Simulation summary

formula & space group & case & experimental value & functional & remark & result \\
\hline
Ag2CdSiTeSe3 & Cm & interstitial F & - & the study of a defect (r²SCAN+rVV10, against HSE06's band edges) & - & defect formation energy at mid-gap under the most favorable growth conditions 0.98 eV; formation energy of the interstitial with the Fermi level at midgap, referenced to the pure element -3.02 eV \\
Sc4PtGe3 & Pmm2 & (0 0 1) face & - & r2SCAN & - & E_surf 1.04 J/m2 \\
NaCdAsO4 & Pnma & - & - & r2SCAN & - & incompressibility 80 GPa \\
Ga27As25N2 & P1 & - & - & r2SCAN & - & formation energy per atom -0.41 eV per atom \\
SnGe4O9 & C2 & As substituting for Sn (As_{Sn}) & - & the study of a defect in HSE06 (with r²SCAN's lattice and size correction) & - & HSE06 donor ionization energy 1.85 eV; HSE06 acceptor ionisation energy of the defect, measured from the top of the valence band 2.90 eV; min(ET − EV, EC − ET) for the deepest defect level in HSE06 1.85 eV \\
hexagonal InGaO3 & - & - & - & TASK & - & theoretical smallest vertical gap minus fundamental gap at the TASK level 0.22 eV \\
In2SnO5 & Pnma & - & - & HSE06 & - & theoretical minimum vertical gap between the valence and conduction bands 2.65 eV; bandgap calculated with spin–orbit coupling (SOC) 2.51 eV \\
grumiplucite (Bi2HgS4) & - & (1 1 -1) face & - & r²SCAN+rVV10 & - & E_surf 0.52 J/m2 \\
Ti3O3N2 & Cmcm & - & - & r2SCAN & - & G-modulus 92 GPa; tensile modulus 238 GPa \\
CdNb2O6 & Pbcn & - & - & r²SCAN+rVV10 & - & G-modulus 57 GPa; tensile modulus 151 GPa \\
Ni2Si3 & P-3m1 & - & - & r2SCAN & - & formation energy per atom -0.20 eV per atom \\
Mn2VAl & Fm-3m & - & - & r2SCAN & - & V/N 13.9 Å3/atom \\
Bi8Sb7AsO32 & P-1 & - & - & G0W0 with spin-orbit coupling & - & theoretical band gap 4.17 eV \\
Ag2HgGeS4 & Pc & - & - & r2SCAN & - & electronic contribution to the dielectric constant from r2SCAN 7.34 \\
tetragonal PbTiO3 & - & - & - & the study of doping limits (r²SCAN, against HSE06's band edges) & - & CBM energy minus n-type Fermi-level pinning energy 0.56 eV; p-type Fermi level limit above Ev 0.27 eV \\
CaGaN & P4/nmm & - & - & PBEsol & - & incompressibility 85 GPa \\
Fe5Pt & Cmmm & (1 3 0) face & - & r2SCAN & - & E_surf 2.47 J/m2 \\
ScSb3Te6 & R-3m & Sn substituting for Sb (Sn_{Sb}) & - & the study of a defect (r²SCAN+rVV10, along one configuration coordinate) & - & room-temperature spectral width of the acceptor emission 0.16 eV \\
LaGeSbO6 & P312 & - & - & HSE06 & - & theoretical band gap 5.61 eV \\
ZrNbC2 & R-3m & interstitial P & - & r2SCAN & with one C atom pushed out of its site & single-atom phosphorus binding energy in the host -4.48 eV; relaxation volume of one P interstitial 20.6 Å³ \\
NbSe & P63/mmc & - & - & r²SCAN+rVV10 & - & theoretical band gap 0.00 eV \\
Nb4O5 & P42/nmc & - & volume 11.83 Å³/atom (diffraction) & r2SCAN & - & V/N 11.9 Å3/atom \\
Li2MnZrO4 & I-4m2 & - & - & r²SCAN+U & - & net magnetization 0.00 μB per atom \\
Ti9SnO20 & C2/m & Pd on Ti's site & - & r²SCAN, against HSE06's band edges & - & acceptor ionization energy 2.03 eV; distance of the deepest charge transition level from the closer band edge 1.41 eV \\